Calculated properties

Within r2SCAN, ZnGa$_{2}$HfN$_{4}$ in I-42m, #121 is found to have a min. optical phonon freq. at Γ (imag. as negative) of 162.0 1/cm, a ⟨ε$_{∞}$⟩ of 5.964, a mean long-wavelength refractive index of 2.442 and an optical birefringence (extraordinary minus ordinary) of 0.054.

Within optPBE-vdW, CaTiAu$_{2}$Ge in I-4m2, #119 is found to have a volume per atom of 20.8 Å³/atom.

Within LDA, Mo2PtNi in Pmm2 is found to have a heat of formation of -0.19 eV per atom.

Within BEEF-vdW, Ta$_{4}$NbMo$_{7}$ in I4/mmm, #139 (remark: doubtful) is found to have an energy of mixing ΔE$_{mix}$ (reference states: TaMo$_{2}$ and TaNb$_{2}$, both in space group P4/mmm) of -33.37 meV per atom.

Measurements on unstrained MgCu2SiS4 (Pmn21) find a volume of 18.83 Å³/atom (293 K, diffraction). MgCu$_{2}$SiS$_{4}$ in Pmn2$_{1}$, #31 (-1.2% equibiaxial strain in (010)) was studied in SevenNet-l3i5 (machine-learned potential), where its volume per atom equals 18.8 Å³/atom.

Within HSE06+BSE, ordered MgSn$_{0.5}$Si$_{0.5}$N$_{2}$ in I-42m, #121 (under 2 GPa) is found to have a n(589 nm) with excitonic effects of 2.340.

Experimentally, unstrained ZnTiO3 (R-3) has a band gap of 3.1 eV. LiNbO3-type ZnTiO3 in R3c (+1.6% uniaxial strain along [1-100], other dimensions held) was studied in DD-RSH-CAM, where its theoretical smallest valence-to-conduction band gap at the same k-point equals 5.896 eV.

Within HSE06, HgGa4P4Se in R3m is found to have a volume per atom of 21.8 Å³/atom.

Nb$_{2}$Pd in P4/nmm, #129 was studied in r2SCAN, where its electronic DOS in a window of about ±0.2 eV centered on the Fermi energy equals 0.791 states/eV per atom.

Within PET-OMat-S+D3(BJ) (machine-learned potential), Bi$_{4}$Sb$_{2}$S$_{3}$ in P-3m1, #164 ((0001) biaxial strain, ε$_{∥}$ = +2.25%, ε$_{⊥}$ = 0) (remark: without LO-TO splitting) is found to have a highest optical phonon frequency at Γ of 207 1/cm.

In the lab, unstrained Si (4-layer polytype, P63/mmc) shows a highest zone-centre phonon of 516 cm⁻¹ (powder, Raman at room temperature). hexagonal diamond Si in P63/mmc (+1.5% biaxial strain in the (0001) plane, other dimensions held) was studied in r2SCAN (remark: without LO-TO splitting), where its highest optical phonon frequency at Γ equals 503 1/cm.

Within HSE06, TiSnO$_{4}$ in I4$_{1}$md, #109 is found to have a theoretical VBM–CBM gap of 3.43 eV.

Within PBEsol, Ca2Li2HfSe5 in C2/m is found to have a bulk modulus B of 49 GPa.

Within B3LYP, Cd3Zn3Se5Te in P3m1 is found to have a theoretical VBM–CBM gap of 1.59 eV.

InAl$_{4}$NAs$_{4}$ in R3m, #160 was studied in r2SCAN, where its heat of formation equals -0.45 eV per atom.

MgGeP$_{2}$O$_{8}$ in C2/m, #12 (uniaxial strain ∥ [001]: +1%) was studied in r2SCAN, where its volume per atom equals 10.5 Å³/atom.

Within PET-OMat-S (machine-learned potential), CsRbSe in P4$_{2}$/mmc, #131 is found to have a shear modulus (VRH average) of 5.09 GPa, an E$_{Hill}$ of 13.46 GPa, an elastic stiffness coefficient c$_{11}$ of 19.32 GPa, an elastic stiffness coefficient c$_{12}$ of 10.90 GPa, an elastic stiffness coefficient c$_{13}$ of 7.60 GPa and an elastic stiffness coefficient c$_{33}$ of 22.78 GPa.

Within HSE06+D3(BJ), CuSbS4 in C2/c is found to have an average electron effective mass of 0.61 m₀.

Na$_{2}$GeBr$_{2}$Cl$_{2}$ in Cmmm, #65 was studied in AM05 (remark: without LO-TO splitting), where its highest optical phonon frequency at Γ equals 205 1/cm.

CoCu$_{2}$In in P4/mmm, #123 was studied in HSE06 (remark: doubtful: the run may have ended in a false, metastable or unconverged electronic or spin state), where its electronic DOS in a window of about ±0.2 eV centered on the Fermi energy equals 0.235 states/eV per atom and its average Fermi velocity equals 6.118 10⁵ m/s.

LiAlS2 in R-3m was studied in SCAN, where its theoretical VBM–CBM gap equals 3.06 eV.

KZnSb in P6$_{3}$/mmc, #194 was studied in M06-SX, where its theoretical smallest valence-to-conduction band gap at the same k-point equals 1.299 eV.

AgPd$_{5}$Al$_{4}$ in P4/mmm, #123 was studied in r2SCAN+rVV10, where its electronic DOS in a window of about ±0.2 eV centered on the Fermi energy equals 0.307 states/eV per atom.

Within r2SCAN, YGaSi$_{2}$ in P4/mmm, #123 is found to have a volume per atom of 18.3 Å³/atom.